Compound & Space group & Case & Theory & Calculated minimum direct band gap [eV] & experiment \\
\hline
monoclinic Ag$_2$Au$_2$SnPbO$_4$ & No. 5 & ε$_{biax}$ = +1% in the (001) plane, all other strains zero & HSE06 hybrid DFT & 1.902 & - \\
rhombohedral LaScIn$_2$O$_6$ & No. 148 & - & DSH & 5.878 & - \\
cubic LiLuPdSn & No. 216 & - & HSE06 hybrid DFT & 1.073 & - \\
trigonal germanium monosulfide & No. 156 & ε$_{biax}$ = +2% in the (0001) plane, all other strains zero & HSE06 hybrid DFT & 2.146 & unstrained GeS (Pnma): smallest direct gap = 1.6 eV (single crystal, room-temperature absorption) \\